At the mTASK level, Ge substituting for B (site 2 of 2) in LiZnBO3 (P-1) (1 in 8) shows a theoretical energy gap between occupied and unoccupied states of 2.513 eV.
According to DFT-HSE06, the (100) face of orthorhombic HgSe (mercury selenide) (Pmmn) (thickness t = 4.3 Å) has an ionization potential (IP) of 6.02 eV. Experimentally, HgSe (F-43m) has an ionisation energy of 5.8 eV (photoelectric threshold).
At the BEEF-vdW level, a neutral In self-interstitial in tetragonal Zr$_2$Rh$_2$In (P4/mbm) (vs. pure elements, 30 atoms/cell) (remark: doubtful: it includes the strain energy of another functional's geometry) shows a formation energy of 2.97 eV.
According to optPBE-vdW, a neutral Si vacancy (next to 4 Si) in a sheet of Si2Se (24-atom cell, Se-rich) (remark: doubtful: it includes the strain energy of another functional's geometry) has a formation energy of 1.74 eV.
At the DFT-HSE06 level, a Zn dopant on an Au site (3-fold site) in trigonal Sr$_2$Au$_6$Ge$_3$ (P31m) (1 out of 18) shows a mean density of states in a window of roughly ±0.4 eV centred on E$_F$ of 0.341 states/eV per atom.
According to DFT (LDA), a nanosheet of trigonal Sb$_2$Te$_3$ (antimony(III) telluride) (P$\bar{3}$m1) (1-layer-thick film) has a theoretical band gap of 0.63 eV. As measured, bulk Sb2Te3 (phase not stated) has a band gap of 0.3 eV (thermal gap, slowly crystallized samples; zero gap also reported).
According to mBEEF, monoclinic ordered CaSn$_{0.5}$Si$_{0.5}$O$_3$ (C2/m) has a m$_e$* of 0.45 m₀.
At the DFT-r2SCAN level, the (11$\bar{2}$0) face of trigonal ordered Cd$_{0.5}$Hg$_{0.5}$S$_{0.25}$Se$_{0.75}$ (P3m1) (thickness t = 10.7 Å) shows a surface formation energy of 0.24 J/m².
According to EAM (force field), Ag3Cu7 (P4/mmm) (remark: doubtful: it relaxed to a cell whose proportions differ from the given one's by over 8%) has a stiffness matrix element C44 of 64.05 GPa, a Poisson's ratio (Voigt–Reuss–Hill average) of 0.355, a v$_L$ (polycrystal) of 4.519 km/s, a transverse acoustic velocity v$_T$ in polycrystalline form of 2.143 km/s and a Θ$_D$ (elastic) of 302.1 K.
According to DFT-r2SCAN, rhombohedral LaTlSeTe (R3m) has a formation enthalpy of -1.51 eV atom⁻¹.
At the DFT-r2SCAN level, a Cd dopant on a Ta site in C15 TaV$_2$ (1 out of 8) shows a substitution energy E$_{sub}$ of 1.54 eV.
At the SevenNet-l3i5 (machine-learned potential) level, the (100) face of tetragonal Zr$_2$N$_2$O (I4/mmm) (thickness t = 6.0 Å) shows a surface formation energy of 0.91 J/m².
According to DFT-HSE06, monoclinic MgGa$_2$Se$_3$Te (C2) has a volume per atom of 27.4 A^3/atom.
At the DFT (LDA) level, a neutral Zn monovacancy (next to 7 Ga and 3 Zn) in monoclinic LaZn$_5$Ga$_7$ (C2) (vs. pure elements, 26 atoms/cell) (remark: doubtful: it includes the strain energy of another functional's geometry) shows a formation energy of 0.01 eV.
According to HSE06+D3(BJ), tetragonal GeS$_2$ (germanium disulfide) (P4$_2$/nmc) has a theoretical largest gap near E$_F$ of 2.288 eV and a theoretical energy gap between occupied and unoccupied states of 2.288 eV. Experimentally, GeS2 (amorphous) has an optical gap of 3.2 eV (298 K, approximate).
At the GAM level, cubic AgAl (Pm$\bar{3}$m) shows a volume per atom of 17.0 A^3/atom. In the lab, AgAl (R-3m) shows a volume of 17.18 Å³/atom (diffraction).
According to HSEsol, the (001) face of monoclinic K$_2$HgCl$_4$ (C2/m) (thickness t = 13.8 Å) has an EA of 2.82 eV.
At the HSE12+SOC level, the (11$\bar{2}$0) face of rhombohedral ordered Mg$_{0.4}$Zn$_{0.6}$S$_{0.8}$Te$_{0.2}$ (R3m) (thickness t = 7.9 Å) shows an ionization potential (IP) of 6.24 eV.
According to DFT-PBEsol, the (101) face of tetragonal Tb$_2$O$_2$Te (terbium oxytelluride) (I4/mmm) (thickness t = 3.7 Å) has a surface formation energy of 0.80 J/m².
At the HSE06+D3(BJ) level, Mn substituting for Sb (5-fold site) in stibnite Sb2S3 (Pnma) (1 in 16) shows a theoretical energy gap between occupied and unoccupied states of 0.759 eV, a total spin magnetic moment of the cell of 4 Bohr magnetons and a maximum spin magnetic moment on a single atom of 3.920 Bohr magnetons.
According to DFT-r2SCAN, tetragonal BaSr$_2$ReO$_6$ (I4/m) has a formation enthalpy of -2.54 eV atom⁻¹.
At the DFT-HSE06 level, the (010) face of orthorhombic LiO$_3$ (lithium ozonide) (Imm2) (thickness t = 12.4 Å) (remark: doubtful: it includes the strain energy of another functional's geometry) shows a surface formation energy of 0.42 J/m².
According to DFT-PBEsol, a neutral Zr monovacancy (13-fold site) in trigonal Zr$_6$RhAs$_2$ (P31m) (27-atom supercell) has a mean density of states in a window of roughly ±0.4 eV centred on E$_F$ of 0.866 states/eV per atom.
According to rev-vdW-DF2, MgCu6Si2 (P4/mmm) has a mean density of states in a window of roughly ±0.4 eV centred on E$_F$ of 0.280 states/eV per atom.